First-principles data

According to r²SCAN, the 193Ir nuclear gamma resonance (NGR) spectrum of calcium iridate in R-3c has an isomer shift against Ir metal (Ir) of -1.21 mm/s. According to r²SCAN, Hg3ZrSe2F6 in P-3m1 has a formation energy of -2.29 eV per atom. According to r²SCAN, antiperovskite Ca3PbO in Pm-3m has a volume of 22.6 Å³ per atom. In experiments on Ca3PbO (Pm-3m), the volume is 22.77 Å³/atom (diffraction). According to r²SCAN, PdAu2Sn4 in C2/m has a nearest neighbours (Pd–Sn) of 2.73 Å and a nearest neighbours (Au–Sn) of 2.75 Å. At the r²SCAN level, Cu3VO6 in Cmc21 shows an electron density of states mass of 8.5 m_e, an effective density of conduction states at 300 K of 6.2e+20 per cm³, a distance to the next conduction band of its spin of 0.00 eV, a hole mass of 4.4 m_e, a hole density of states mass of 4.2 m_e and an effective density of valence states at 300 K of 2.2e+20 per cm³. According to r²SCAN, LuAu2 in I4/mmm has a plasma frequency of 5.22 eV, a rms Fermi velocity of 8.14 ×10⁵ m/s, a resistivity times mean free path of 15.5 ×10⁻¹⁶ Ω m², a lowest plasma frequency of 5.21 eV, a highest plasma frequency of 5.25 eV and a resistivity times mean free path along best axis of 14.1 ×10⁻¹⁶ Ω m². At the r²SCAN level, CaIrSn3 in I4mm shows an interband ε2 (0.5 eV) of 52, an interband ε2 (0.75 eV) of 29, an interband ε2 (1 eV) of 30, an interband ε2 (1.25 eV) of 54, an interband ε2 (1.5 eV) of 25 and an interband ε2 (2 eV) of 18. According to r2SCAN + SOC, MgZn2As2 in P-3m1 has a valence split off energy of 0.29 eV, a valence spin splitting of 0.00 meV, a valence spin splitting coefficient α of 0.00 eV Å, a conduction spin splitting of 0.00 meV and a conduction spin splitting coefficient α of 0.00 eV Å. According to r2SCAN+rVV10, C13H16ClN5O3PtS in P-1 has a mean Bader charge (Pt) of 0.69 e, a mean Bader charge (C) of 0.18 e, a mean Bader charge (O) of -0.58 e, a mean Bader charge (N) of -0.77 e, a mean Bader charge (H) of 0.18 e and a mean Bader charge (S) of 0.39 e. According to r2SCAN+rVV10, Ba(NH3)2S2 in P-1 has an electron mass (at 11° from a) of 0.40 m_e, an electron mass (at 11° from b) of 0.42 m_e and an electron mass (normal to the ab plane) of 10 m_e. At the r²SCAN level, TiPd6Bi in P4/mmm shows a states at Fermi level with spin-orbit coupling of 0.48 per eV per atom. According to r2SCAN+rVV10, La6Ga2NF in Fm-3m has an interband ε2 (3 eV) of 6.5 and an interband ε2 (5 eV) of 7.8. According to r²SCAN, CoRu2Ga3 in P4/mmm has an absorption of a small sphere in water (400 to 700 nm) of 18 μm²/μm³ and an absorption of a small sphere in water (700 to 1350 nm) of 8.1 μm²/μm³. At the r2SCAN+U+rVV10 level, Tl2CdMnCl6 in R-3 shows a quadrupole coupling size (Mn) of 3.26 MHz, a highest NQR line (Mn) of 0.978 MHz, a field gradient Vzz (Cl) of 9.53 ×10²¹ V/m², a field gradient's asymmetry (Cl) of 0.07, a quadrupole coupling size (Cl) of 18.8 MHz and a highest NQR line (Cl) of 9.42 MHz. According to r2SCAN+U, CrPa(AsO4)2 in Cm has a volume of 13.2 Å³ per atom. According to r²SCAN, BaCr5S8 in C2/m has an electrons per atom (filled shells, Ba 5p) of 6.0, a band centre from the Fermi level (filled shells, Ba 5p) of -14.52 eV, an electrons per atom (filled shells, Cr 3d) of 4.7, a band centre from the Fermi level (filled shells, Cr 3d) of -3.22 eV, an electrons per atom (filled shells, S 3p) of 4.8 and a band centre from the Fermi level (filled shells, S 3p) of -4.24 eV.